First-principles data

BiSbTe₃ (No. 10) by r2SCAN meta-GGA -> calculated bandgap energy 0.34 eV
(101)-oriented TlGaTe₂ surface (No. 140), 5.3 Å film by HSE06@PBE -> CBM depth below vacuum 3.94 eV
beta-Sn3N4 (P63/m), (0001) surface, 3.4 Å film by HSEsol -> E_vac − E_VBM 6.93 eV [observed: Sn3N4 (Fd-3m): ionisation energy 5.9 eV (film)]
Mg₂BrCl₃ (No. 12), atomically thin sheet, 1 layer by PBEsol+D3 -> CBM depth below vacuum 2.33 eV
WSeS (No. 187), Bi substitutional on S (Bi_S) (site 2 of 2), 1 in 12 by PET-OMat-S+D3(BJ) (machine-learned potential) -> substitution energy 2.47 eV
Al3Ag (Pm-3m), (111) surface, 11.6 Å film by revPBE (remark: doubtful: it includes the strain energy of another functional's geometry) -> surface energy σ 0.47 J/m2
α-Na₂IrO₃ by MACE-MPA-0 (machine-learned potential) -> ΔH_f -1.34 eV atom⁻¹
Hf₃SSe₃Te₂ (No. 8), atomically thin sheet, 2 layers by r2SCAN+D3(BJ) -> calculated minimum direct energy gap 0.437 eV